BaGaInS₄ (P4/nbm) | r²SCAN+rVV10 | volume per atom: 26.2 Å^3/atom
HfZr₂SiC₄ (P3m1) | DFT-r2SCAN | volume per atom: 14.8 Å^3/atom
stannite CuZn₂InS₄, ε_[110] = +1.6%, uniaxial | DFT-HSE06 | volume per atom: 20.9 Å^3/atom
YAgAu₂ (P4/mmm) | optB86b-vdW | volume per atom: 20.1 Å^3/atom
wurtzite HgTe | DFT-r2SCAN | volume per atom: 35.6 Å^3/atom; vs experiment: HgTe (F-43m): volume 34.01 Å³/atom (diffraction)
Li2BeSiTe4 (I-4), at 2 GPa | DFT-PBEsol | volume per atom: 25.4 Å^3/atom
B11 TiAu (P4/nmm) | rMS-RPBEl | volume per atom: 16.8 Å^3/atom; vs experiment: TiAu (Pm-3m): volume 17.23 Å³/atom (diffraction)
Ta2CrCo3 (R-3m) | DFT-PBEsol | volume per atom: 12.5 Å^3/atom
Sc₂PSe (P4/mmm) | TPSS | volume per atom: 19.5 Å^3/atom
CaF₂ (Pnnm) | MS-PBEl | volume per atom: 16.8 Å^3/atom; vs experiment: CaF2 (Fm-3m): volume 13.50 Å³/atom (100 K, diffraction)
CaCuO2 (P4/mmm), +3% biaxial strain in the (100) plane | DFT-r2SCAN | volume per atom: 12.1 Å^3/atom
Mg₃HgSe₄ (Cmmm) | DFT-r2SCAN | volume per atom: 21.5 Å^3/atom